Computed values

With r2SCAN, we obtain for Li2MoF6 (space group P312) (-1.5% biaxial strain in the (0001) plane, other dimensions held) a largest spin moment on one atom of 1.704 μB, an energy relative to the unstrained cell of -12.16 meV/atom and a mean in-plane stress, positive in tension of -1.988 GPa. With HSE12, we obtain for tetragonal RbCuMnTe₂ (space group I-4m2, no. 119) a largest spin moment on one atom of 4.479 μB. With HISS, we obtain for rhombohedral Mn₂CrSiS₆ (space group R3, no. 146) (keeping the Mn₂CrGeS₆ lattice) a largest spin moment on one atom of 4.439 μB. With MS2, we obtain for cubic strontium nickel tungstate a largest spin moment on one atom of 1.694 μB. Experiment gives Sr2NiWO6 (tetragonal B-site ordered double perovskite, I4/m) an ordered moment of 1.9 μB (for Ni, 1.5 K, neutron powder diffraction).